Computed values

crystal	symmetry	theory	remark	result	experiment
CaCu3Ge4O12	Im-3	r²SCAN+U	-	max. atomic moment 0.71 μB; spontaneous magnetization 0.19 T; energy by which FM order is favored over the best competing order 0.9 meV per magnetic atom	ordered moment 1.1 μB (polycrystal, for Cu, 5 K, SQUID saturation magnetization per Cu)
PrUN2	R-3m	r2SCAN	4f moments left out	max. atomic moment 1.27 μB; spontaneous magnetization 0.00 T; absolute DOS spin polarization at E_F 0.00 %; energy by which FM order is favored over the best competing order -17 meV per magnetic atom	-
CrO(PO4)	Pnma	r²SCAN+U+rVV10	-	max. atomic moment 0.83 μB; spontaneous magnetization 0.00 T; energy by which FM order is favored over the best competing order -6 meV per magnetic atom	-
Ni4Al	I4/m	r2SCAN	-	max. atomic moment 0.43 μB; spontaneous magnetization 0.33 T; absolute DOS spin polarization at E_F 53 %; energy by which FM order is favored over the best competing order 11 meV per magnetic atom	-
rhombohedral MoV₃O₆	R3	r²SCAN+U+rVV10	-	max. atomic moment 1.59 μB; spontaneous magnetization 0.00 T; energy by which FM order is favored over the best competing order -67 meV per magnetic atom	-
tetragonal Fe₅Mn	P4/mmm	r2SCAN	-	max. atomic moment 3.12 μB; spontaneous magnetization 0.00 T; absolute DOS spin polarization at E_F 0.00 %; energy by which FM order is favored over the best competing order -29 meV per magnetic atom	-
monoclinic Ge₂V₂O₇	C2/c	r²SCAN+U	-	max. atomic moment 1.45 μB; spontaneous magnetization 0.00 T; energy by which FM order is favored over the best competing order -3 meV per magnetic atom	-
Ba10Cu5O17	P-1	r2SCAN	-	max. atomic moment 0.36 μB; spontaneous magnetization 0.00 T; absolute DOS spin polarization at E_F 0.00 %; energy by which FM order is favored over the best competing order -6 meV per magnetic atom	-
trigonal InFeMn₇Nb₃	P3m1	r2SCAN	-	max. atomic moment 3.00 μB; spontaneous magnetization 0.00 T; absolute DOS spin polarization at E_F 0.00 %	-
monoclinic RhMn₃As₄	P2/m	r2SCAN	-	max. atomic moment 3.90 μB; spontaneous magnetization 0.99 T; absolute DOS spin polarization at E_F 43 %; energy by which FM order is favored over the best competing order 16 meV per magnetic atom	-
orthorhombic AlSc₅	Cmmm	r2SCAN	-	max. atomic moment 0.42 μB; spontaneous magnetization 0.00 T; absolute DOS spin polarization at E_F 0.00 %; energy by which FM order is favored over the best competing order -7 meV per magnetic atom	-
monoclinic Cr₃RbO₈	C2/m	HSE06	-	max. atomic moment 2.37 μB; spontaneous magnetization 0.00 T; energy by which FM order is favored over the best competing order -7 meV per magnetic atom	-
hexagonal Ti₆SiN₄	P6₃/mmc	r2SCAN	the magnetic order is undecided	max. atomic moment 0.25 μB; spontaneous magnetization 0.09 T; absolute DOS spin polarization at E_F 6 %; energy by which FM order is favored over the best competing order 1 meV per magnetic atom	-
triclinic ferrous pyrophosphate	P1̄	r²SCAN+U	-	max. atomic moment 3.43 μB; spontaneous magnetization 0.00 T; energy by which FM order is favored over the best competing order -3 meV per magnetic atom	-
orthorhombic MnCrB₃	Cmcm	r2SCAN	the magnetic order is undecided	max. atomic moment 2.33 μB; spontaneous magnetization 0.00 T; absolute DOS spin polarization at E_F 0.00 %; energy by which FM order is favored over the best competing order -40 meV per magnetic atom	-
tetragonal CdRh₂Fe	P4/mmm	r2SCAN	-	max. atomic moment 3.42 μB; spontaneous magnetization 0.91 T; absolute DOS spin polarization at E_F 26 %; energy by which FM order is favored over the best competing order 85 meV per magnetic atom	-
rhombohedral Al₂Fe₃	R3̄m	r2SCAN	-	max. atomic moment 2.34 μB; spontaneous magnetization 1.09 T; absolute DOS spin polarization at E_F 22 %; energy by which FM order is favored over the best competing order 4 meV per magnetic atom	-
tetragonal NbRuO₄	I4₁md	r2SCAN	-	max. atomic moment 0.59 μB; spontaneous magnetization 0.17 T; absolute DOS spin polarization at E_F 100 %; energy by which FM order is favored over the best competing order 4 meV per magnetic atom	-
A15 NiV₃	-	r²SCAN+rVV10	-	max. atomic moment 0.41 μB; spontaneous magnetization 0.00 T; absolute DOS spin polarization at E_F 0.00 %; energy by which FM order is favored over the best competing order -6 meV per magnetic atom	-
CrTe3	P21/c	r2SCAN	the magnetic order is undecided	max. atomic moment 3.15 μB; spontaneous magnetization 0.28 T; energy by which FM order is favored over the best competing order -1 meV per magnetic atom	-
tetragonal FeCaB	P4/nmm	r²SCAN+rVV10	the magnetic order is undecided	max. atomic moment 1.16 μB; spontaneous magnetization 0.23 T; absolute DOS spin polarization at E_F 78 %; energy by which FM order is favored over the best competing order 4 meV per magnetic atom	-
MgNi2O4	I41/amd	HSE06	the magnetic order is undecided	max. atomic moment 0.86 μB; spontaneous magnetization 0.34 T; energy by which FM order is favored over the best competing order 0.0 meV per magnetic atom	-
rhombohedral Co₅U	R3̄m	r2SCAN	-	max. atomic moment 2.15 μB; spontaneous magnetization 0.73 T; absolute DOS spin polarization at E_F 60 %	-
orthorhombic Ga₅Ni₅Ce₂	Pmmm	r2SCAN	the magnetic order is undecided	max. atomic moment 0.57 μB; spontaneous magnetization 0.00 T; absolute DOS spin polarization at E_F 2 %; energy by which FM order is favored over the best competing order -3 meV per magnetic atom	-